{"formula": "trigonal ordered ZnTe₀.₈₇₅S₀.₁₂₅", "sg": "P3m1", "xc": "DFT-PBEsol", "remark": "doubtful", "static relative permittivity": 11.1}
{"formula": "tetragonal AgCuO₄S", "sg": "I-4", "xc": "DFT-PBEsol", "remark": "doubtful: the gap is so narrow that the bands may be inverted", "harmonic average of the effective mass of holes over crystal directions [m_e]": 1.989}
{"formula": "monoclinic CdIrSr₂", "sg": "Cm", "xc": "optB88-vdW", "ΔHf [eV per atom]": -0.23}
{"formula": "CaMg5As4", "sg": "P-3m1", "xc": "DFT-r2SCAN", "Debye temperature derived from elastic moduli [K]": 358.6}
{"formula": "cubic AgCu₄Sr", "sg": "F-43m", "xc": "BLYP", "density of states within about 0.2 eV of the Fermi energy [states/eV per atom]": 0.514}
{"formula": "trigonal HfRh₉V₂", "sg": "P-3m1", "xc": "optPBE-vdW", "density of states within about 0.4 eV of the Fermi energy [states/eV per atom]": 0.795, "energy of mixing ΔE_mix (reference states: VRh₃ and HfRh₃, both in space group Pm-3m) [meV/atom]": 6.961}
{"formula": "triclinic AlAsIn₃N₂P", "sg": "P1", "xc": "DFT-r2SCAN", "V/N [Å³ per atom]": 19.0}
{"formula": "h-boron nitride", "sg": "P6₃/mmc", "case": "[1-100] axis strained uniaxially by +2.4%", "xc": "r²SCAN+rVV10", "a-axis lattice constant [Å]": 2.545, "calculated density [g/cc]": 2.310, "average nearest-neighbor distance ⟨dNN⟩ [Å]": 1.452, "smallest first-neighbour distance of boron [Å]": 1.452, "first-shell B bond distance (max.) [Å]": 1.472, "average lateral strain [%]": -0.279, "expt.": "unstrained BN (h-BN, P63/mmc): density = 2.27 g/cm³; unstrained BN (hexagonal (h-BN), P63/mmc): a = 2.504, c = 6.66 Å"}
{"formula": "tetragonal Ga₂GdIr₂", "sg": "I4/mmm", "xc": "PBEsol+U", "net spin moment [μ_B/atom]": 1.44}
{"formula": "monoclinic AlNb₂O₈Sc", "sg": "P2", "xc": "revTPSS", "remark": "doubtful: it includes the strain energy of another functional's geometry", "ΔHf [eV per atom]": -2.80}
{"formula": "PdAuNiSn", "sg": "P3m1", "xc": "SCAN", "V/N [Å³ per atom]": 17.7}
{"formula": "monoclinic FInO₃Se", "sg": "P2₁/m", "xc": "DFT-PBEsol", "lowest zone-center optical phonon frequency (negative if imaginary) [cm⁻¹]": 26.15, "⟨ε∞⟩": 3.424, "mean long-wavelength refractive index": 1.850}
{"formula": "rhombohedral LiO₆ScSn₂", "sg": "R3", "case": "[0001] axis strained uniaxially by +2.4%", "xc": "DFT (LDA)", "ΔE vs. the undeformed cell [meV/atom]": 3.480, "uniaxial stress (tension positive) [GPa]": 4.141}
{"formula": "trigonal Pb₂SSe₂Sn", "sg": "P-3m1", "xc": "DFT-PBEsol", "lowest zone-center optical phonon frequency (negative if imaginary) [cm⁻¹]": 46.88}
{"formula": "trigonal ordered Cd₀.₅Hg₀.₂₅Zn₀.₂₅Te", "sg": "P3m1", "case": "[0001]–[11-20] shear strain: +4.5%", "xc": "PET-OMAD-S (machine-learned potential)", "remark": "without LO-TO splitting", "highest-frequency Γ mode without LO–TO splitting [cm⁻¹]": 178}
{"formula": "4H-zinc sulfide", "case": "at a pressure of 7.5 GPa", "xc": "DFT-r2SCAN", "average lattice thermal conductivity at room temperature [W/m·K]": 31.75, "lattice thermal conductivity perpendicular to the c axis at room temperature [W/m·K]": 33.34, "κph ∥ c at room temperature [W/m·K]": 28.57, "average lattice thermal conductivity of the isotopically pure crystal at room temperature [W/m·K]": 36.91, "expt.": "ZnS (cubic, F-43m) at ambient pressure: thermal conductivity = 0.27 W/(cm K) (300 K); ZnS (wurtzite, P63mc) at ambient pressure: thermal conductivity = 27 W/(m K) (in the basal plane); ZnS (zincblende, F-43m) at ambient pressure: thermal conductivity = 0.264 W/(cm K) (273 K)"}
{"formula": "rhombohedral Br₆Ga₂Pb", "sg": "R3", "case": "(0001) plane strained biaxially by -3%", "xc": "SevenNet-0+D3(BJ) (machine-learned potential)", "ΔE vs. the undeformed cell [meV/atom]": 5.751, "direction-averaged in-plane stress σip (positive for tension) [GPa]": -1.028}
{"formula": "ScNbO4", "sg": "Pnc2", "xc": "vdW-DF-C09", "remark": "doubtful: it includes the strain energy of another functional's geometry", "ΔHf [eV per atom]": -3.38}
{"formula": "cubic Ni₃W", "sg": "Pm-3m", "xc": "revTPSS", "density of states within about 0.2 eV of the Fermi energy [states/eV per atom]": 1.371, "average Fermi velocity [10⁵ m/s]": 1.864, "spin polarization P close to the Fermi level [%]": 48.87, "highest spin moment of any atom [μ_B]": 0.682}
{"formula": "Hg3Zn4S7", "sg": "I-4m2", "xc": "PET-OMAD-S (machine-learned potential)", "bulk modulus K [GPa]": 68}
{"formula": "MnPtF6", "sg": "R-3", "xc": "DFT-PBEsol", "net spin moment [μ_B/atom]": 0.00}
{"formula": "rhombohedral CuS₃Sn", "sg": "R-3", "xc": "r²SCAN+SOC", "density of states within about 0.2 eV of the Fermi energy [states/eV per atom]": 0.648}
{"formula": "B27-titanium monoboride", "xc": "DFT (LDA)", "density of states within about 0.4 eV of the Fermi energy [states/eV per atom]": 0.563}
{"formula": "Cu3AsS4", "sg": "P-43m", "xc": "DFT-r2SCAN", "V/N [Å³ per atom]": 18.2, "expt.": "Cu3AsS4 (Pmn21): volume = 18.27 Å³/atom (diffraction)"}